At the r²SCAN level, Fe₈Mn in I4/mmm shows a calculated electronic band gap of 0.00 eV.

According to HSE06, FrSbO₃ in R3̄ has a calculated electronic band gap of 4.19 eV.

Experiment gives CrAgSe2 (R3m) a band gap of 0.5 eV (ordered layered phase, single crystal, optical conductivity from reflectivity). At the HSE06 level, CrAgSe₂ in R3m shows a calculated electronic band gap of 0.69 eV.

At the HSE06 level, PuICl in C2/m shows a calculated electronic band gap of 0.13 eV.

At the HSE06 level, β-CuB₄O₇ shows a calculated electronic band gap of 4.34 eV.

At the HSE06 level, Ag₄ICl₈ in C2/m shows a calculated electronic band gap of 0.00 eV.

According to HSE06, Tl₂CsBS₃ in P2₁/m has a calculated electronic band gap of 2.51 eV.

According to r²SCAN, Cs4Pa3Ge4O17 in C2/m has a calculated electronic band gap of 0.00 eV.

According to r2SCAN+rVV10, KAu2AsS4 in I222 has a calculated electronic band gap of 1.07 eV.

According to HSE06, C₄H₅BK₂O₇ in P2₁2₁2₁ has a calculated electronic band gap of 5.33 eV.

According to HSE06, PdFr₂Br₅ in P4/mmm has a calculated electronic band gap of 1.08 eV.

According to HSE06, SnGe₂O₆ in C2/c has a calculated electronic band gap of 4.22 eV.

At the HSE06 level, ordered Cs₀.₅Rb₁.₅CuAs in Pm shows a calculated electronic band gap of 1.63 eV.

At the HSE06 level, Sr2AgMoO6 in P21/c shows a calculated electronic band gap of 1.36 eV.

At the HSE06 level, PtNaRbH₆ in P312 shows a calculated electronic band gap of 5.03 eV.

According to r2SCAN+rVV10, Nb2PS10 in P21212 has a calculated electronic band gap of 1.65 eV.

At the r2SCAN+rVV10 level, Li2TlInCl6 in R-3 shows a calculated electronic band gap of 3.92 eV.

According to HSE06, kalsilite-type FeKSiO₄ has a calculated electronic band gap of 4.62 eV.

According to HSE06, Au₅Ta in P4/mmm has a calculated electronic band gap of 0.00 eV.

At the r2SCAN+rVV10 level, IrTl₂LiCl₆ in P3̄m1 shows a calculated electronic band gap of 2.14 eV.

According to r²SCAN, Au₄CuSi in P1̄ has a calculated electronic band gap of 0.00 eV.

According to HSE06, Ga₂CaBa₂O₆ in I4/mmm has a calculated electronic band gap of 2.82 eV.

At the r²SCAN level, Ag₅SrF₈ in I4̄m2 shows a calculated electronic band gap of 0.12 eV.

At the HSE06 level, C₁₂H₁₃O₉Rb in P1̄ shows a calculated electronic band gap of 5.52 eV.